First-principles data

crystal  space group  functional  result  observed
NdGaO3  Pnma  r2SCAN0  formation energy per atom -3.01 eV per atom  -
B2 nickel monoaluminide  No. 221  MS2  bulk modulus B$_{0}$ 177 GPa  bulk modulus 158 GPa
diamond cubic elemental silicon  No. 227  PBE+D3  unit-cell parameter a 5.421 Å  a = 5.431 Å (diamond cubic, 300 K)
calcium metavanadate (CaV$_{2}$O$_{6}$)  No. 12  GGA-PBEsol  ε$_{s}$ 11.2  static permittivity 10.2 (ceramic, microwave frequency)